## CaTa2O5(OH)2 in Amm2
HSE06 results
calculated minimum direct band gap: 4.55 eV

## Ca2La2MgC9 in Pn-3m
HSE06 results
calculated minimum direct band gap: 1.43 eV

## marcasite-type OsTe2
HSE06 results
calculated minimum direct band gap: 1.59 eV
calculated energy gap including spin-orbit interaction: 1.06 eV

## BaPbF6 in R-3m
HSE06 results
calculated minimum direct band gap: 5.32 eV

## Ag3Mg2AsO6 in P3_112
HSE06 results
calculated minimum direct band gap: 2.18 eV
calculated energy gap including spin-orbit interaction: 2.17 eV

## Cu2GaAlSe2S2 in C2
HSE06 results
calculated minimum direct band gap: 2.22 eV
calculated energy gap including spin-orbit interaction: 2.20 eV

## Ga4(P2O7)3 in P2_12_12
HSE06 results
calculated minimum direct band gap: 6.47 eV
calculated energy gap including spin-orbit interaction: 6.46 eV
mass per unit volume: 3.59 g/cm³
decomposition energy ΔE_d (compound minus competing phases): 45 meV/atom

## La2Cd2PdO7 in C2
HSE06 results
calculated minimum direct band gap: 2.90 eV
calculated energy gap including spin-orbit interaction: 2.81 eV

## Sr6YAl(BO3)6 in R-3
HSE06 results
calculated minimum direct band gap: 6.85 eV

## HgInAlSiAs4 in I-4
HSE06 results
calculated minimum direct band gap: 1.08 eV
calculated energy gap including spin-orbit interaction: 1.01 eV
mass per unit volume: 5.63 g/cm³
decomposition energy ΔE_d (compound minus competing phases): 12 meV/atom

## Li2HgCl4 in Fd-3m
HSE06 results
calculated minimum direct band gap: 3.77 eV
calculated energy gap including spin-orbit interaction: 3.74 eV

## V2Mo2O11 in Pmmn
HSE06 results
calculated minimum direct band gap: 3.43 eV
calculated energy gap including spin-orbit interaction: 2.78 eV

## MgSc2SnO6 in R-3
HSE06 results
calculated minimum direct band gap: 5.79 eV
calculated energy gap including spin-orbit interaction: 5.71 eV

## GaVI2Cl in Cmcm
HSE06 results
calculated minimum direct band gap: 2.99 eV

## GeSi4 in I41/a
HSE06 results
calculated minimum direct band gap: 1.84 eV
calculated energy gap including spin-orbit interaction: 1.07 eV
experiment: Si0.8Ge0.2 (alloy, amorphous): optical gap = 1.62 eV (film, hydrogenated (a-Si1-xGex:H), glow discharge)

## K3VO4 in P2_13
r2SCAN+U results
calculated minimum direct band gap: 4.52 eV

## Hg2GeTe4 in I-4
HSE06 results
calculated minimum direct band gap: 0.79 eV
experiment: band gap = 0.4 eV (polycrystal, Goldsmid-Sharp estimate from the measured Seebeck maximum)

## B-type Tm2SiO5
HSE06 results
remark: 4f levels left out
calculated minimum direct band gap: 6.42 eV

## Sr2Al2S5 in Cmcm
HSE06 results
calculated minimum direct band gap: 3.59 eV
calculated energy gap including spin-orbit interaction: 3.59 eV
mass per unit volume: 2.84 g/cm³
decomposition energy ΔE_d (compound minus competing phases): 69 meV/atom

## Mg5Bi2Te2 in P-4m2
HSE06 results
calculated minimum direct band gap: 1.32 eV
calculated energy gap including spin-orbit interaction: 0.76 eV

## calcite-type InBO3 in R-3c
r²SCAN results
calculated minimum direct band gap: 4.04 eV
calculated energy gap including spin-orbit interaction: 3.58 eV
experiment: band gap = 5.3 eV (calcite type, powder)

## W2Re3O2N8H5 in P1
HSE06 results
calculated minimum direct band gap: 1.51 eV

## Ca3Mg5F16 in C2/c
HSE06 results
calculated minimum direct band gap: 8.83 eV

## Hf2TiO6 in C2/c
HSEsol results
calculated minimum direct band gap: 5.06 eV
calculated energy gap including spin-orbit interaction: 5.04 eV
mass per unit volume: 8.59 g/cm³
decomposition energy ΔE_d (compound minus competing phases): 51 meV/atom

## fluorite-type BaCl2
r2SCAN+rVV10 results
calculated minimum direct band gap: 5.98 eV

## La2MgGeO6 in R-3
HSE06 results
calculated minimum direct band gap: 6.11 eV
calculated energy gap including spin-orbit interaction: 5.98 eV

## CsCdAl2As3 in P4_2/mmc
r²SCAN results
calculated minimum direct band gap: 0.66 eV

## LaBi3O6 in Ia-3
HSE06 results
calculated minimum direct band gap: 3.87 eV

## Gd4NiHf2O12 in P1
HSE06 results
calculated minimum direct band gap: 2.64 eV

## SrAgAs in P6_3/mmc
r2SCANh results
calculated minimum direct band gap: 0.54 eV
calculated energy gap including spin-orbit interaction: 0.49 eV
mass per unit volume: 6.03 g/cm³
decomposition energy ΔE_d (compound minus competing phases): -74 meV/atom

## KNaTa2O6 in R3
HSE06 results
calculated minimum direct band gap: 3.76 eV
calculated energy gap including spin-orbit interaction: 3.63 eV

## Ge7SbO15F in P1
HSE06 results
calculated minimum direct band gap: 4.74 eV
mass per unit volume: 3.56 g/cm³
decomposition energy ΔE_d (compound minus competing phases): 47 meV/atom